Computed values

At the MEAM (force field) level, platinum in Fm-3m, no. 225 (+1.2% shear strain between [110] and [001]) shows an elastic strain energy of 0.524 meV/atom and a shear stress component of 0.931 GPa.
At the revPBE level, InAl2P2As in I-4m2, no. 119 (remark: doubtful) shows an electron band mass of 0.34 m_e.
At the DFT-PBE level, zinc silicon nitride in R-3m, no. 166 shows an electron band mass of 0.43 m_e.
At the PET-OMat-S (machine-learned potential) level, TiSiC2 in P-4m2, no. 115 (-1% biaxial strain in the (110) plane) shows an elastic strain energy of 1.229 meV/atom and an average in-plane stress (tensile positive) of -1.824 GPa.
At the DFT-PBEsol level, TaWMoRu in F-43m, no. 216 (remark: without LO-TO splitting) shows a highest-frequency Γ mode without LO–TO splitting of 234 cm⁻¹.
At the DFT (LDA) level, TiCoBi in F-43m, no. 216 shows a heat of formation of -0.44 eV per atom.
At the DFT-PBE level, TiWN in P4/nmm, no. 129 shows a density of electronic states g(E) within roughly 0.2 eV on either side of the Fermi level of 0.856 states/eV per atom.
At the PET-OMat-S (machine-learned potential) level, hexagonal titanium diboride shows a wavenumber of the lowest-lying optical phonon at the Brillouin zone centre (negative if imaginary) of 501.4 cm⁻¹.
According to DFT-r2SCAN, rock-salt tin telluride has a cell volume per atom of 32.2 A^3/atom. As measured, it has a volume of 31.11 Å³/atom (diffraction).
At the DFT-r2SCAN level, HfMoN in P3m1, no. 156 shows a density of electronic states g(E) within roughly 0.2 eV on either side of the Fermi level of 0.309 states/eV per atom, an average v_F of 5.834 10⁵ m/s, a Hill shear modulus of 127.0 GPa, a Young's modulus (Voigt–Reuss–Hill average) of 323.2 GPa, an elastic constant C11 of 434.0 GPa and an elastic constant C12 of 111.2 GPa.
At the rigid-ion Morse (force field) level, rutile germanium dioxide in P4_2/mnm, no. 136 (at 4 GPa) shows a cell volume per atom of 9.3 A^3/atom. As measured, GeO2 (P42/mnm) at ambient pressure has a volume of 9.22 Å³/atom (diffraction).
According to DFT-PBEsol, CuIr in P-6m2, no. 187 has a crystal density of 16.28 g/cc, an average distance from each atom to its closest neighbor of 2.630 angstrom, a unit-cell parameter a of 2.654 angstrom, a cell parameter along the c axis of 4.276 angstrom and a mean distance d_avg of the 12 nearest atoms from the Cu site of 2.642 angstrom.
According to DFT-PBEsol, cadmium diarsenide in I4_122, no. 98 (-2.4% biaxial strain in the (001) plane) has a unit-cell parameter a of 7.766 angstrom, a cell parameter along the c axis of 4.776 angstrom, a crystal density of 6.047 g/cc, an average distance from each atom to its closest neighbor of 2.528 angstrom, a shortest bond length from As to its first coordination sphere of 2.454 angstrom and a maximum first-shell bond length around arsenic of 2.675 angstrom. When unstrained CdAs2 (tetragonal, I4122) is measured, a = 7.95, c = 4.68 Å and the density is 5.88 g/cm³.
At the PET-MAD-S 1.6 (machine-learned potential) level, ordered In0.25Sc0.25Al0.5N in I-4, no. 82 shows a wavenumber of the lowest-lying optical phonon at the Brillouin zone centre (negative if imaginary) of 192.4 cm⁻¹, an average lattice thermal conductivity at 300 K of 36.97 W m⁻¹ K⁻¹, a basal-plane (⊥ c) lattice thermal conductivity at T = 300 K of 39.65 W m⁻¹ K⁻¹, a κ_L along the c axis at 300 K of 31.62 W m⁻¹ K⁻¹ and an isotropic average of the lattice thermal conductivity tensor at 300 K in the absence of isotopic disorder of 37.08 W m⁻¹ K⁻¹.
According to DFT-r2SCAN, Pd in Fm-3m has a cell volume per atom of 14.9 A^3/atom. As measured, Pd (Fm-3m) has a volume of 14.75 Å³/atom (diffraction).
According to DFT-PBEsol, RuAl2 in Fddd has a K_0 of 180 GPa.
At the DFT-PBE level, HfV3N4 in P4/mmm, no. 123 (on the lattice of HfTi3N4) (remark: doubtful) shows a total magnetic moment per atom of 0.18 Bohr magnetons per atom.
According to rev-vdW-DF2, CdCl2-type cadmium bromide (+1.2% biaxial strain in the (0001) plane) has a unit-cell parameter a of 4.056 angstrom, a cell parameter along the c axis of 18.66 angstrom, a crystal density of 5.101 g/cc, an average distance from each atom to its closest neighbor of 2.812 angstrom, a shortest bond length from Cd to its first coordination sphere of 2.812 angstrom and a maximum first-shell bond length around cadmium of 2.812 angstrom. In experiments on unstrained CdBr2 (C19, R-3m), the density is 5.192 g/cm³. In experiments on unstrained CdBr2 (R-3m), a = 3.95 Å.
According to rSCAN, YAlN2 in P3m1, no. 156 has a harmonic mean of the directional hole effective masses of 1.951 m_e.
According to DFT-PBE, zinc-blende AlAs in F-43m (+2% biaxial strain in the (111) plane, other dimensions held) has an electron band mass of 0.33 m_e. In experiments on unstrained AlAs (F-43m), the electron mass is 0.71 m_e (low temperature).
At the PET-OMat-S+D3(BJ) (machine-learned potential) level, 2H-silicon carbide shows a cell volume per atom of 10.3 A^3/atom. Measurements on it find a volume of 10.34 Å³/atom (diffraction).
According to DFT-PBE, Sc2C in R-3m has a density of electronic states g(E) within roughly 0.2 eV on either side of the Fermi level of 0.803 states/eV per atom and an average v_F of 1.871 10⁵ m/s.
At the DFT-PBEsol level, RuIrAlCu in P3m1, no. 156 shows a heat of formation of -0.07 eV per atom.
At the DFT-PBEsol level, CuAu-ordered In0.5Ga0.5P (-1% biaxial strain in the (001) plane) shows a unit-cell parameter a of 3.951 angstrom, a cell parameter along the c axis of 5.747 angstrom, a crystal density of 4.562 g/cc, an average distance from each atom to its closest neighbor of 2.409 angstrom, a shortest bond length from In to its first coordination sphere of 2.517 angstrom and a maximum first-shell bond length around indium of 2.517 angstrom.
At the DFT-PBEsol level, wurtzite zinc sulfide (+2% biaxial strain in the (0001) plane) shows a K_0 of 70 GPa. Experimentally, unstrained ZnS (P63mc) has a bulk modulus of 76 GPa (single crystal).
At the DFT-PBEsol level, NbFeAs in F-43m, no. 216 shows an elastic constant C44 of 98.77 GPa, a polycrystalline Poisson's ratio ν (Hill average) of 0.288, an isotropic aggregate V_P of 6.460 km s⁻¹, an isotropic aggregate V_S of 3.527 km s⁻¹ and a Debye temperature from elastic constants of 475.9 K.
At the DFT-r2SCAN level, hcp Zn in P63/mmc (+2.4% biaxial strain in the (0001) plane) shows an electron-phonon resistivity at 300 K of 6.9 micro-ohm cm. Experimentally, unstrained Zn (hexagonal, P63/mmc) has a resistivity of 6 μΩ cm (298 K).
At the DFT-PBEsol level, TaTiSi in P3m1, no. 156 shows a basal-plane ρλ of 8.047 10⁻¹⁶ Ω m² and a bulk resistivity × MFP, c direction of 39.96 10⁻¹⁶ Ω m².
According to DFT-PBE, AlRu in P6_3/mmc, no. 194 (on the lattice of AlCu) has a density of electronic states g(E) within roughly 0.2 eV on either side of the Fermi level of 0.788 states/eV per atom and an average v_F of 4.318 10⁵ m/s.
According to DFT (LDA), ordered Mg0.5Zn0.5Se in R3m, no. 160 has a harmonic mean of the directional hole effective masses of 0.317 m_e.
At the HSE06@PBE level, ferroelectric sodium nitrite (-1% biaxial strain in the (010) plane) shows a theoretical energy band gap of 4.33 eV. Experiment gives unstrained NaNO2 (Imm2) an optical gap of 3.22 eV (77 K, optical absorption onset).
According to PET-OMAD-S (machine-learned potential), K4BrF3 in Pm-3m, no. 221 (remark: doubtful: the cell and its end members may not have kept one structure) has a ΔH_mix relative to KF (Fm-3m) and KBr (Fm-3m) of 158.5 meV/atom.